Computed values

compound, space group, theory, remark, result, measured
HfCu, "Pmma, #51", DFT (PBEsol), -, VRH Poisson's ratio 0.406; polycrystalline longitudinal elastic wave velocity vl 3.766 km s⁻¹; transverse sound velocity vt of the polycrystalline aggregate 1.499 km s⁻¹; Debye temperature ΘD from the average sound velocity 199.5 K, -
HfNi4Au, "F-43m, #216", DFT (PBEsol), -, VRH Poisson's ratio 0.298; polycrystalline longitudinal elastic wave velocity vl 5.124 km s⁻¹; transverse sound velocity vt of the polycrystalline aggregate 2.748 km s⁻¹; Debye temperature ΘD from the average sound velocity 392.0 K, -
BaGeF6, "Fm-3m, #225", DFT (PBEsol), -, VRH Poisson's ratio 0.343, -
AgTaPt2, "Pmm2, #25", DFT (PBEsol), -, VRH Poisson's ratio 0.353; polycrystalline longitudinal elastic wave velocity vl 4.365 km s⁻¹; transverse sound velocity vt of the polycrystalline aggregate 2.083 km s⁻¹; Debye temperature ΘD from the average sound velocity 277.9 K, -
zinc-blende SiGe, "F-43m, #216", DFT (PBEsol), -, VRH Poisson's ratio 0.214; Vickers hardness (empirical model) 8.655 GPa; polycrystalline longitudinal elastic wave velocity vl 6.323 km s⁻¹; transverse sound velocity vt of the polycrystalline aggregate 3.815 km s⁻¹; Debye temperature ΘD from the average sound velocity 453.5 K, -
CaPdCu4, "F-43m, #216", HSE06 hybrid DFT, -, VRH Poisson's ratio 0.318; polycrystalline longitudinal elastic wave velocity vl 4.434 km s⁻¹; transverse sound velocity vt of the polycrystalline aggregate 2.290 km s⁻¹; Debye temperature ΘD from the average sound velocity 309.5 K, -
TiHfB2, "Amm2, #38", DFT (PBEsol), -, VRH Poisson's ratio 0.167; polycrystalline longitudinal elastic wave velocity vl 7.066 km s⁻¹; transverse sound velocity vt of the polycrystalline aggregate 4.466 km s⁻¹; Debye temperature ΘD from the average sound velocity 646.8 K, -
Ti6PdCd, "Pm-3, #200", DFT (PBEsol), -, VRH Poisson's ratio 0.329; polycrystalline longitudinal elastic wave velocity vl 5.588 km s⁻¹; transverse sound velocity vt of the polycrystalline aggregate 2.822 km s⁻¹; Debye temperature ΘD from the average sound velocity 371.9 K, -
LiScCu4, "F-43m, #216", DFT (PBEsol), -, VRH Poisson's ratio 0.332; polycrystalline longitudinal elastic wave velocity vl 5.100 km s⁻¹; transverse sound velocity vt of the polycrystalline aggregate 2.559 km s⁻¹; Debye temperature ΘD from the average sound velocity 358.0 K, -
MgTiIrAl, "F-43m, #216", r2SCAN meta-GGA, -, VRH Poisson's ratio 0.286; polycrystalline longitudinal elastic wave velocity vl 5.780 km s⁻¹; transverse sound velocity vt of the polycrystalline aggregate 3.163 km s⁻¹; Debye temperature ΘD from the average sound velocity 425.8 K, -
BeO, "Pm-3n, #223", DFT (PBEsol), -, VRH Poisson's ratio 0.277; polycrystalline longitudinal elastic wave velocity vl 10.90 km s⁻¹; transverse sound velocity vt of the polycrystalline aggregate 6.053 km s⁻¹; Debye temperature ΘD from the average sound velocity 987.4 K, "BeO (P63mc): Poisson's ratio = 0.201 (isotropic average of measured elastic constants), longitudinal speed of sound = 12.15 km/s (298 K), Debye temperature = 1173 K (approximate); BeO (wurtzite, P63mc): transverse speed of sound = 7.411 km/s (298 K, Hill average from single-crystal constants, ultrasonic pulse)"
La2AuSi, "Amm2, #38", DFT (PBEsol), -, VRH Poisson's ratio 0.330; polycrystalline longitudinal elastic wave velocity vl 3.506 km s⁻¹; transverse sound velocity vt of the polycrystalline aggregate 1.768 km s⁻¹; Debye temperature ΘD from the average sound velocity 199.3 K, -
Sr2ScRuO6, "Fm-3m, #225", HSEsol, not the ground state, VRH Poisson's ratio 0.259; polycrystalline longitudinal elastic wave velocity vl 7.556 km s⁻¹; transverse sound velocity vt of the polycrystalline aggregate 4.312 km s⁻¹; Debye temperature ΘD from the average sound velocity 617.8 K, -
TiHfCr4, "F-43m, #216", HSE06 hybrid DFT, -, VRH Poisson's ratio 0.351; polycrystalline longitudinal elastic wave velocity vl 6.030 km s⁻¹; transverse sound velocity vt of the polycrystalline aggregate 2.886 km s⁻¹; Debye temperature ΘD from the average sound velocity 403.5 K, -
AlN, "F-43m, #216", DFT (PBEsol), -, VRH Poisson's ratio 0.253; polycrystalline longitudinal elastic wave velocity vl 10.56 km s⁻¹; transverse sound velocity vt of the polycrystalline aggregate 6.072 km s⁻¹; Debye temperature ΘD from the average sound velocity 917.2 K, "AlN (P63mc): Poisson's ratio = 0.24 (ceramic, 298 K, hot-pressed), transverse speed of sound = 6.396 km/s (single crystal, average of measured single-crystal elastic constants); AlN (wurtzite, P63mc): longitudinal speed of sound = 10127 m/s, Debye temperature = 962 K (for T < 300 K)"
TaCr2, "Fd-3m, #227", r2SCAN meta-GGA, -, VRH Poisson's ratio 0.364; polycrystalline longitudinal elastic wave velocity vl 5.632 km s⁻¹; transverse sound velocity vt of the polycrystalline aggregate 2.600 km s⁻¹; Debye temperature ΘD from the average sound velocity 365.5 K, -
Gd3C, "Immm, #71", r2SCAN meta-GGA, -, VRH Poisson's ratio 0.361; polycrystalline longitudinal elastic wave velocity vl 3.124 km s⁻¹; transverse sound velocity vt of the polycrystalline aggregate 1.455 km s⁻¹; Debye temperature ΘD from the average sound velocity 163.6 K, -
SrMg2Si2, "I4/mmm, #139", DFT (PBEsol), -, VRH Poisson's ratio 0.223; polycrystalline longitudinal elastic wave velocity vl 6.016 km s⁻¹; transverse sound velocity vt of the polycrystalline aggregate 3.594 km s⁻¹; Debye temperature ΘD from the average sound velocity 422.0 K, -
MgHfIr2, "Fm-3m, #225", r2SCAN meta-GGA, -, VRH Poisson's ratio 0.273; polycrystalline longitudinal elastic wave velocity vl 4.799 km s⁻¹; transverse sound velocity vt of the polycrystalline aggregate 2.680 km s⁻¹; Debye temperature ΘD from the average sound velocity 353.1 K, -
MgLu3O, "Pm-3m, #221", DFT (PBEsol), -, VRH Poisson's ratio 0.220; polycrystalline longitudinal elastic wave velocity vl 4.067 km s⁻¹; transverse sound velocity vt of the polycrystalline aggregate 2.436 km s⁻¹; Debye temperature ΘD from the average sound velocity 295.1 K, -
NbRuRhPt, "Pmmm, #47", DFT (PBEsol), -, VRH Poisson's ratio 0.252; polycrystalline longitudinal elastic wave velocity vl 6.117 km s⁻¹; transverse sound velocity vt of the polycrystalline aggregate 3.521 km s⁻¹; Debye temperature ΘD from the average sound velocity 477.1 K, -
AlNbO4, "F-43m, #216", HSE06 hybrid DFT, -, VRH Poisson's ratio 0.396; polycrystalline longitudinal elastic wave velocity vl 7.836 km s⁻¹; transverse sound velocity vt of the polycrystalline aggregate 3.249 km s⁻¹; Debye temperature ΘD from the average sound velocity 382.7 K, -
rock-salt RbCl, "Fm-3m, #225", DFT (PBEsol), -, VRH Poisson's ratio 0.284; polycrystalline longitudinal elastic wave velocity vl 3.124 km s⁻¹; transverse sound velocity vt of the polycrystalline aggregate 1.716 km s⁻¹; Debye temperature ΘD from the average sound velocity 174.0 K, "Poisson's ratio = 0.295 (rock salt, 298 K, Hill average of single-crystal elastic constants, ultrasonic pulse), longitudinal speed of sound = 3.08 km/s (298 K), transverse speed of sound = 1.662 km/s (rock salt, 300 K, Hill average from single-crystal stiffnesses, ultrasonic pulse), Debye temperature = 169 K (rocksalt, from elastic constants, zero-temperature value from experimental elastic constants)"
RuRh2, "Immm, #71", DFT (PBEsol), -, VRH Poisson's ratio 0.239; polycrystalline longitudinal elastic wave velocity vl 6.764 km s⁻¹; transverse sound velocity vt of the polycrystalline aggregate 3.961 km s⁻¹; Debye temperature ΘD from the average sound velocity 550.0 K, -
BaAu3Si, "Pm-3m, #221", DFT (PBEsol), -, VRH Poisson's ratio 0.404, -
Ca4Ru, "Pm-3m, #221", vdW-DF3-opt2, -, VRH Poisson's ratio 0.277; polycrystalline longitudinal elastic wave velocity vl 4.308 km s⁻¹; transverse sound velocity vt of the polycrystalline aggregate 2.392 km s⁻¹; Debye temperature ΘD from the average sound velocity 246.5 K, -
Hf3ZrO, "Pm-3m, #221", DFT-LDA, -, VRH Poisson's ratio 0.277; polycrystalline longitudinal elastic wave velocity vl 4.613 km s⁻¹; transverse sound velocity vt of the polycrystalline aggregate 2.563 km s⁻¹; Debye temperature ΘD from the average sound velocity 329.2 K, -
MgScPtRh, "F-43m, #216", DFT (PBEsol), -, VRH Poisson's ratio 0.374; polycrystalline longitudinal elastic wave velocity vl 4.538 km s⁻¹; transverse sound velocity vt of the polycrystalline aggregate 2.039 km s⁻¹; Debye temperature ΘD from the average sound velocity 273.1 K, -
Ba2CdSbO6, "Fm-3m, #225", vdW-DF2, -, VRH Poisson's ratio 0.300; polycrystalline longitudinal elastic wave velocity vl 4.932 km s⁻¹; transverse sound velocity vt of the polycrystalline aggregate 2.635 km s⁻¹; Debye temperature ΘD from the average sound velocity 344.8 K, -
Co4In3Ge, Pmmm, DFT (PBEsol), -, VRH Poisson's ratio 0.313; polycrystalline longitudinal elastic wave velocity vl 4.901 km s⁻¹; transverse sound velocity vt of the polycrystalline aggregate 2.556 km s⁻¹; Debye temperature ΘD from the average sound velocity 353.4 K, -
Cs3SO4F, "P-43m, #215", DFT (PBEsol), -, VRH Poisson's ratio 0.305; polycrystalline longitudinal elastic wave velocity vl 3.199 km s⁻¹; transverse sound velocity vt of the polycrystalline aggregate 1.696 km s⁻¹; Debye temperature ΘD from the average sound velocity 199.3 K, -
KNa2P, "Fm-3m, #225", r2SCAN meta-GGA, -, VRH Poisson's ratio 0.236; polycrystalline longitudinal elastic wave velocity vl 4.900 km s⁻¹; transverse sound velocity vt of the polycrystalline aggregate 2.880 km s⁻¹; Debye temperature ΘD from the average sound velocity 333.9 K, -